First-principles data

AlBe6Cd8LiTe16 [P-4, no. 81] by r2SCAN+rVV10 => formation energy -0.51 eV/atom
NbZr3O [Pm-3m, no. 221] by r²SCAN => density 7.03 g/cm³, energy above competing phases 96 meV/atom, cohesive energy 6.39 eV/atom, states at Fermi level 0.54 per eV per atom
Sc5PS4 [Immm, no. 71] by r²SCAN => density 3.56 g/cm³, energy above competing phases 9 meV/atom, cohesive energy 5.59 eV/atom, states at Fermi level 0.47 per eV per atom
titania(H) by HSE06 => calculated least direct gap 4.27 eV, density 3.48 g/cm³, energy above competing phases 64 meV/atom; vs experiment: density = 3.46 g/cm³ (hollandite TiO2(H)); TiO2 (anatase, I41/amd): smallest direct gap = 3.98 eV (experiment quoted from earlier work)
TaGaF6 [P1, no. 1] by HSE06 => calculated least direct gap 5.37 eV
Gd4Sb3 [I-43d] by r2SCAN+rVV10 => mean energy of a set of vacancies 1.58 eV
CaCu2B2O6 [I-42m, no. 121] by r²SCAN => volume 11.4 Å³/atom
Pd5Ta3Te2 [Amm2, no. 38] by r²SCAN => bulk modulus 51 GPa
1T-hafnium(IV) telluride by r2SCAN+rVV10 => barrier to sliding 3.06 meV/Å², barrier to sliding, at the harder gap if there are two 3.06 meV/Å²
Hf4ZnGa11 [P4mm], (101) surface by r²SCAN => surface energy 1.41 J/m2
(001) K2NiF4-type ZrSr2O4 surface by r²SCAN => surface energy 0.92 J/m2
Ta6Ru7 [P-1] by r²SCAN => bulk modulus 261 GPa
Zr3Te2 [I4/mmm], (001) surface by r²SCAN => work function 4.17 eV
GaTlO2 [R32, no. 155] by HSE06 => calculated band gap 3.32 eV
W17TiEuS35 [P3m1, no. 156] by HSE06 => calculated band gap 0.07 eV
MoSi63 [P-43m] by r²SCAN => shear modulus 64 GPa, Young's modulus 157 GPa
scheelite-type europium(II) tungstate by r²SCAN => mean surface energy of the equilibrium shape 0.68 J/m², share of the equilibrium shape on its main form of face 48 %, flatness of the equilibrium shape 1.19, elongation of the equilibrium shape 1, sphericity of the equilibrium shape 0.93, formation energy of a 5 nm particle -2.786 eV per atom
H8Si9C4O15F6 [P1, no. 1] by r²SCAN (remark: no self-trapped carrier was found) => hole self-trapping energy 0.00 eV
TiNb2S6 [P63/mcm] by r2SCAN+rVV10 => formation energy -1.25 eV/atom
Li2HgCl4 [Cmmm] by r2SCAN+rVV10 => volume 20.6 Å³/atom
Ga5CoSc [P4/mmm, no. 123] by r²SCAN => bulk modulus 105 GPa
boron monoselenide [P-62c, no. 190] by r2SCAN+rVV10 => density 4.44 g/cm³, energy above competing phases 36 meV/atom, cohesive energy 4.70 eV/atom
ordered Zr0.25Ti0.75Ru [Im-3m, no. 229] by r²SCAN => calculated band gap 0.00 eV
BaSb2Te4 [Cmcm, no. 63] by r2SCAN+rVV10 => net magnetic moment 0.00 μB/atom